ZrAl3-type InPd3 (I4/mmm) (uniaxial strain ε = +1% along [001]) was studied in HSE06 hybrid DFT (remark: without LO-TO splitting), where its highest-frequency Γ mode without LO–TO splitting equals 199 1/cm. C5CuFeN6O (I4mm) (biaxial ε∥ = +2.4%, (001) plane) was studied in r2SCAN meta-GGA (remark: without LO-TO splitting), where its highest-frequency Γ mode without LO–TO splitting equals 2249 1/cm. Within HSE06+D3(BJ), HfTiTe4 (P2/m) (at 3 GPa) (remark: without LO-TO splitting) is found to have a highest-frequency Γ mode without LO–TO splitting of 293 1/cm. Within r2SCAN meta-GGA, Ge2SiSn (Pm) (uniaxial strain ε = +2% along [010]) (remark: without LO-TO splitting) is found to have a highest-frequency Γ mode without LO–TO splitting of 381 1/cm. Within r2SCAN meta-GGA, B2 AlRu (uniaxial strain ε = -1.5% along [111]) (remark: without LO-TO splitting) is found to have a highest-frequency Γ mode without LO–TO splitting of 346 1/cm. Within DFT-LDA, SrZrF6 (Fm-3m) (remark: without LO-TO splitting) is found to have a highest-frequency Γ mode without LO–TO splitting of 639 1/cm. NaHf2N3 (P-3m1) (+1% biaxial strain in the (0001) plane, other dimensions held) was studied in PET-MAD-S 1.6 (machine-learned potential) (remark: without LO-TO splitting), where its highest-frequency Γ mode without LO–TO splitting equals 616 1/cm. OSc2Se (R-3m) was studied in HSE06 hybrid DFT (remark: without LO-TO splitting), where its highest-frequency Γ mode without LO–TO splitting equals 354 1/cm. Ge2MgS2Te (P3m1) was studied in DFT (PBEsol) (remark: without LO-TO splitting), where its highest-frequency Γ mode without LO–TO splitting equals 270 1/cm. Within DFT (PBEsol), AsBiCaMg2 (P3m1) (remark: without LO-TO splitting) is found to have a highest-frequency Γ mode without LO–TO splitting of 259 1/cm. Within HSE06 hybrid DFT, CaIrRuSi2 (I-4m2) (at the lattice parameters of CaIrRuGe2) (remark: without LO-TO splitting) is found to have a highest-frequency Γ mode without LO–TO splitting of 364 1/cm. O5Ta2 (Cmmm) (biaxial ε∥ = +1.2%, (100) plane) was studied in DFT (PBEsol) (remark: without LO-TO splitting), where its highest-frequency Γ mode without LO–TO splitting equals 829 1/cm. GaIn3S3Se (Pm) (biaxial ε∥ = -3%, (001) plane) was studied in PET-OMat-S (machine-learned potential) (remark: without LO-TO splitting), where its highest-frequency Γ mode without LO–TO splitting equals 326 1/cm. Ba3O8Sb2 (R-3m) was studied in DFT (PBEsol) (remark: without LO-TO splitting), where its highest-frequency Γ mode without LO–TO splitting equals 750 1/cm. Within PET-OMat-S (machine-learned potential), Pt6TaV (Cmmm) (biaxial ε∥ = +1.6%, (001) plane) (remark: without LO-TO splitting) is found to have a highest-frequency Γ mode without LO–TO splitting of 181 1/cm. SrO2 (Cmcm) (+2.25% uniaxial strain along [001]) was studied in DFT (PBEsol) (remark: without LO-TO splitting), where its highest-frequency Γ mode without LO–TO splitting equals 903 1/cm. When unstrained SrO2 (I4/mmm) is measured, the highest zone-centre phonon is 865 cm⁻¹ (powder, Raman). SiTe3Tl (P-31m) was studied in vdW-DF-cx (remark: without LO-TO splitting), where its highest-frequency Γ mode without LO–TO splitting equals 452 1/cm. Within HSEsol, SnTi3 (Pm-3m) (uniaxial strain ε = +0.5% along [111]) (remark: without LO-TO splitting) is found to have a highest-frequency Γ mode without LO–TO splitting of 266 1/cm. Within HSE06 hybrid DFT, LiSnZn (F-43m) (remark: without LO-TO splitting) is found to have a highest-frequency Γ mode without LO–TO splitting of 396 1/cm. Within HSE06 hybrid DFT, BNaO2 (Cmc21) (uniaxial strain ε = +1.5% along [010]) (remark: without LO-TO splitting) is found to have a highest-frequency Γ mode without LO–TO splitting of 1480 1/cm. Within SevenNet-0 (machine-learned potential), Zr2ZnAl (Pmmm) (remark: without LO-TO splitting) is found to have a highest-frequency Γ mode without LO–TO splitting of 234 1/cm. Within HSE06 hybrid DFT, RhSn2 (I4/mcm) (+3% biaxial strain in the (110) plane) (remark: without LO-TO splitting) is found to have a highest-frequency Γ mode without LO–TO splitting of 208 1/cm. AlN2Ti2V (Imm2) was studied in DFT (PBEsol) (remark: without LO-TO splitting), where its highest-frequency Γ mode without LO–TO splitting equals 690 1/cm. PSc4Se3 (Pm-3m) (biaxial ε∥ = +1%, (111) plane) was studied in HSE06 hybrid DFT (remark: without LO-TO splitting), where its highest-frequency Γ mode without LO–TO splitting equals 290 1/cm. BiCuO4 (Cmmm) (+1% equibiaxial strain in (001), other strain components zero) was studied in HSE06 hybrid DFT (remark: without LO-TO splitting), where its highest-frequency Γ mode without LO–TO splitting equals 687 1/cm. Within DFT-LDA, SnGe6Si (P3m1) (remark: without LO-TO splitting) is found to have a highest-frequency Γ mode without LO–TO splitting of 370 1/cm. Within MACE-MPA-0 (machine-learned potential), Hf2O8RuTi (Cmmm) (remark: without LO-TO splitting) is found to have a highest-frequency Γ mode without LO–TO splitting of 711 1/cm. Within r2SCAN meta-GGA, AuCsF4Rb2 (Imm2) (remark: without LO-TO splitting) is found to have a highest-frequency Γ mode without LO–TO splitting of 330 1/cm. As2AuIn3Te2 (P-4m2) (under 4 GPa) was studied in PET-OMat-S (machine-learned potential) (remark: without LO-TO splitting), where its highest-frequency Γ mode without LO–TO splitting equals 222 1/cm. Within r2SCAN meta-GGA, Pt5Ru (Cmmm) (remark: without LO-TO splitting) is found to have a highest-frequency Γ mode without LO–TO splitting of 194 1/cm. Within optB88-vdW, AlCV2 MAX phase (P63/mmc) (uniaxial strain ε = -3% along [11-20]) (remark: without LO-TO splitting) is found to have a highest-frequency Γ mode without LO–TO splitting of 711 1/cm. HfMgN2 (Pnma) was studied in DFT (PBEsol) (remark: without LO-TO splitting), where its highest-frequency Γ mode without LO–TO splitting equals 738 1/cm.